Calculated properties

When Hg2CdSe3 (#44) is calculated with r2SCAN+rVV10, the calculated density is 7.21 g cm⁻³, the E_compound − E_competing phases is 20 meV/atom, the E_coh per atom is 2.21 eV atom⁻¹ and the density of states at the Fermi level is 0.00 per eV per atom. We ran r2SCAN+rVV10 on In2SbAs (#122) and found that its contribution of {001} to the surface area of the equilibrium crystal shape (ECS) is 1.4 %. We ran r2SCAN+rVV10, against HSE06's band edges on hydrogen at an interstitial site in In3GaSb4 (#121) and found that its deepest defect transition level, from the nearer of the VBM and CBM is 0.06 eV, its defect donor level below the conduction band edge is 0.06 eV, its defect acceptor level above the valence band edge is 0.36 eV and its formation energy of H_i⁺ at the VBM is 1.57 eV. When Ba2Cu2Cd2S5 (#12) is calculated with r2SCAN, the mean atomic volume is 22.5 Å3/atom. We ran r2SCAN+rVV10 on CoNbTe2 (#14) and found that its maximum local moment m_max is 1.23 μ_B, its saturation magnetic polarisation Js is 0.00 T, its absolute value of the spin polarization at EF is 0.00 % and its magnetic energy difference ΔE = E_other − EFM (lowest-energy other order) is -8 meV per magnetic atom. When BaSrTa2O7 (#63) is calculated with r2SCAN+rVV10, the E_f is -3.36 eV atom⁻¹. When Zr2PbN(10-10) (#194) (slab: large) is calculated with r2SCAN, the DFT-r2SCAN CO adsorption energy is -1.659 eV. We ran r2SCAN, against HSE06's band edges on Ga on Ti's site in ZnTiN2 (Pna21) and found that its defect donor level below the conduction band edge is 3.13 eV, its defect acceptor level above the valence band edge is 0.41 eV and its deepest defect transition level, from the nearer of the VBM and CBM is 0.41 eV. When LaPrS3 (#62) is calculated with HSE06 (remark: 4f levels left out), the theoretical direct band gap is 1.66 eV and the theoretical electronic band gap Eg with SOC included is 1.61 eV. We ran r2SCAN+rVV10 on Ni3Bi2S2 (C2/m) and found that its crystal elongation from the Wulff construction is 1.13, its flatness of the equilibrium crystal habit is 1.7, its dominant facet family's share of the equilibrium crystal shape (ECS) area is 37 %, its weighted surface energy of the Wulff shape is 0.687 J m⁻², its E_form (5 nm NP) is -0.231 eV atom⁻¹ and its ECS sphericity is 0.88. When RaSe2S (#113) is calculated with HSE06, the theoretical VBM–CBM gap is 1.96 eV. We ran r2SCAN on V5Al2C3 (#166) and found that its E_f is -0.60 eV atom⁻¹. When double perovskite Sm2NiMnO6 is calculated with r2SCAN, the modulus of elasticity in shear is 87 GPa and the modulus of elasticity is 225 GPa. When Ca4NiO6 (R-3c) is calculated with r2SCAN, the incompressibility is 125 GPa. When the (105) surface of VCu2 (I4/mmm) is calculated with r2SCAN, the E_vac − EF is 4.19 eV. We ran r2SCAN, without spin-orbit coupling, over all directions on MgCd4O5 (#156) and found that its electron effective mass m* is 0.18 m_e. When PbLa2Br2 (#164) is calculated with a search for hops corrected in HSE06 (with a learned potential, which alone relaxed some or all structures) (remark: here with no correction for the supercell's size), the Em(V_Br) along the lowest-barrier path (HSE06) is 0.402 eV. We ran r2SCAN, against HSE06's band edges on silver-site palladium in Ca2AgTaO6 (#11) and found that its defect donor level below the conduction band edge is 0.31 eV, its defect acceptor level above the valence band edge is 1.63 eV and its deepest defect transition level, from the nearer of the VBM and CBM is 0.81 eV. We ran an optimally tuned hybrid (PBE-based) on ZnHfN2 (#156) and found that its SR exact-exchange weight from optimal tuning is 19.2 % and its spread of the WF selected for tuning is 1.79 Å². We ran HSE06 on Rb3NaW2O8 (#164) and found that its theoretical direct band gap is 6.53 eV. When beta-GaS (#194) is calculated with G0W0 with spin-orbit coupling, the theoretical VBM–CBM gap is 2.83 eV. Experiment gives it a band gap of 2.62 eV (beta, hexagonal layered, single crystal, 10 K, optical transmission). When Sc2Zr3N4 (#12) is calculated with r2SCAN+rVV10, the E_surf for the lowest-energy termination of the most easily formed face is 1.75 J m⁻² and the WF of the most easily formed facet in its most stable termination is 2.74 eV. When the (11-23) surface of (CS2)(S12) (#166) is calculated with r2SCAN+rVV10, the γ_surf is 0.14 J m⁻². When BaTe2O6 (#63) is calculated with r2SCAN, the modulus of elasticity in shear is 38 GPa and the modulus of elasticity is 100 GPa. When zinc-blende AlAs (F-43m) is calculated with r2SCAN+rVV10, the E_f is -0.61 eV atom⁻¹. Experimentally, AlAs (F-43m) has a formation enthalpy of -27.8 kcal/mol (298 K). When the (100) surface of Hf4NbN5 (I4/m) is calculated with r2SCAN, the E_vac − EF is 2.53 eV. When NaCdGe(10-2) (#14) is calculated with r2SCAN, the γ_surf is 0.51 J m⁻². We ran r2SCAN on ThHf4N6(001) (#63) and found that its γ_surf is 1.86 J m⁻². We ran r2SCANh on MnSn7O16 (#148) (remark: the magnetic order is undecided) and found that its maximum local moment m_max is 2.71 μ_B, its saturation magnetic polarisation Js is 0.14 T and its magnetic energy difference ΔE = E_other − EFM (lowest-energy other order) is 0.0 meV per magnetic atom. We ran r2SCAN on LiTiIrAl(100) (#216) and found that its γ_surf is 1.94 J m⁻². When FeCoSi2 (#4) is calculated with r2SCAN, the E_f is -0.40 eV atom⁻¹. When K2HgTe2 (#72) is calculated with HSE06, the theoretical VBM–CBM gap is 1.82 eV.